Calculated properties

orthorhombic LaZn4In (Cmmm), on the lattice of LaCu4In / r2SCAN / electron-phonon coupling constant λ 0.244 / electrons' mean free path at 300 K 14.91 nm
AgZn5 (P-62m) / MACE-MPA-0 (machine-learned potential) / volume 15.2 Å³/atom
orthorhombic La4Se3O4 (Amm2), -0.8% biaxial strain in the (010) plane / PBEsol (remark: doubtful) / long-wavelength refractive index (mean over directions) 3.313
tetragonal CaMgRh2N2 (P4/mmm) / PBEsol / lattice constant a 4.744 Å / lattice constant c 3.758 Å / density 5.856 g/cm³ / mean distance to the nearest neighbour 2.043 Å
tetragonal ordered BaSe0.75Te0.25 (I4/mmm), +1% uniaxial strain along [110] / r2SCAN / mean transverse strain -0.289 %
cubic Cs2SrFeO6 (Fm-3m) / PBEsol (remark: not the ground state) / largest spin moment on one atom 2.064 μB
tetragonal CuGa3P2Se2 (P-4m2) / PBEsol / elastic Debye temperature 342.6 K
CdMgTe2 (P4/mmm) / SevenNet-l3i5 (machine-learned potential) / lowest optical phonon at the zone centre (negative if imaginary) 19.80 cm⁻¹
antiperovskite Ca3SnO (Pm-3m), -1.5% uniaxial strain along [111] / CHGNet 0.3.0 (machine-learned potential) / volume 22.9 Å³/atom; vs lab value: unstrained Ca3SnO (Pm-3m): volume 22.59 Å³/atom (diffraction)
trigonal ZnS (P3m1), +2.4% biaxial strain in the (0001) plane, other dimensions held / SevenNet-l3i5 (machine-learned potential) / energy relative to the unstrained cell 11.34 meV/atom / mean in-plane stress, positive in tension 3.543 GPa
monoclinic InTaO4 (C2/m), +1.5% uniaxial strain along [010] / AK13 / mean electronic relative permittivity 3.755 / long-wavelength refractive index (mean over directions) 1.938
orthorhombic Mn5Hg2S6Se (Imm2) / r2SCAN (remark: not the ground state) / net moment 1.79 μB/atom